First-principles data

At the PBEsol level, CaY2ZrO6 (R3, No. 146) shows a theoretical direct gap Eg,dir of 4.724 eV.
At the HSE06 level, NaCaLuH6 (P-6, No. 174) (-0.8% biaxial strain in the (11-20) plane) shows a relative change in the (11-20) interplanar spacing of 0.396 %.
At the PBEsol level, MnFePd2 (I4/mmm, No. 139) (on the lattice of TiFePd2) shows a mean density of states in a window of roughly ±0.2 eV centred on EF of 0.922 states/eV per atom, a ⟨vF⟩ of 3.123 10⁵ m/s, an electron spin polarization in an energy window around EF of -59.35 %, a Voigt–Reuss–Hill shear modulus of 61.01 GPa, a Hill-averaged Young's modulus of 162.1 GPa and a c11 of 198.8 GPa.
According to PET-OMat-S (machine-learned potential), Cu2GeSe3 (Cmc21, No. 36) has a lowest zone-center optical phonon frequency (negative if imaginary) of 42.77 1/cm.
According to PBEsol, Ta2Ir5Co (Amm2, No. 38) (-0.5% biaxial strain in the (001) plane) has a mean density of states in a window of roughly ±0.2 eV centred on EF of 0.467 states/eV per atom, an elastic strain energy of 1.625 meV per atom and a ⟨σ∥⟩ (tension positive) of -3.525 GPa.
At the r²SCAN level, Sc6RuTe2 (P-62m, No. 189) shows a volume per atom of 22.2 A^3/atom.
At the PBEsol level, SrCu2GeSe4 (I-42m, No. 121) shows a lowest zone-center optical phonon frequency (negative if imaginary) of 26.71 1/cm.
At the EAM (force field) level, Pd2Co3Pt2Ni (I-4m2, No. 119) shows a volume per atom of 12.9 A^3/atom.
According to MACE-MPA-0 (machine-learned potential), InAlS3 (R3c, No. 161) (+1% biaxial strain in the (0001) plane) has an elastic strain energy of 2.049 meV per atom and a ⟨σ∥⟩ (tension positive) of 1.632 GPa.
According to BEEF-vdW, Ti2Co3Al (R-3m, No. 166) has a formation enthalpy of -0.37 eV per atom.
At the PBEsol+D3(BJ) level, hexagonal β-CuCNS (+1.12% shear strain between [0001] and [11-20]) shows a theoretical direct gap Eg,dir of 2.525 eV. When CuCNS (rhombohedral beta-CuCNS, R3m) is measured, the smallest direct gap is 3.84 eV (film, UV-vis absorption).
According to HSE06+D3, MgIn2Se4 (P-42m, No. 111) has a theoretical Eg of 2.10 eV.
According to r²SCAN, MgCdSe2 (Amm2) has a volume per atom of 28.8 A^3/atom.
At the r²SCAN level, In2W3O12 (Pbcn) shows a volume per atom of 18.8 A^3/atom. Measurements on it find a volume of 18.38 Å³/atom (diffraction).
According to PBEsol, Zn3S2Se (P63mc, No. 186) has a lowest zone-center optical phonon frequency (negative if imaginary) of 31.21 1/cm, a one-third of the trace of the high-frequency dielectric tensor of 6.411 and a static refractive index n(0) averaged over directions of 2.532.
At the WC level, Ti3WCu2 (P4/mmm, No. 123) shows a volume per atom of 14.6 A^3/atom.
At the optPBE-vdW level, ZrSnS4 (Imm2, No. 44) (remark: doubtful) shows an effective mass of electrons of 0.98 m0.
According to PET-OMat-S (machine-learned potential), La2FeIn (P4/mmm, No. 123) (remark: doubtful: it relaxed to a cell whose proportions differ from the given one's by over 8%; without LO-TO splitting) has a top zone-centre optical mode of 117 1/cm.
According to GW (G0W0 from HSE06), Rb4NaLiB2P4 (Cm, No. 8) has a theoretical Eg of 3.15 eV.
According to HSE06, B2 CoSi has a theoretical Eg of 0.00 eV.
According to PET-OMat-S (machine-learned potential), VHfS4 (I-4, No. 82) (remark: without LO-TO splitting) has a top zone-centre optical mode of 397 1/cm.
At the EV93 level, Ga2AlN2Sb (P63mc) (at 1 GPa) (remark: doubtful) shows a mean density of states in a window of roughly ±0.4 eV centred on EF of 0.197 states/eV per atom.
At the GFN1-xTB (tight binding) level, TaW6 (C2/m) shows a B0 of 309 GPa.
According to r²SCAN+rVV10, hexagonal SrNiO3 (P63/mmc) (+3% uniaxial strain along [1-100], other dimensions held) (remark: doubtful) has an orientationally averaged effective hole mass (harmonic average) of 3.837 m0.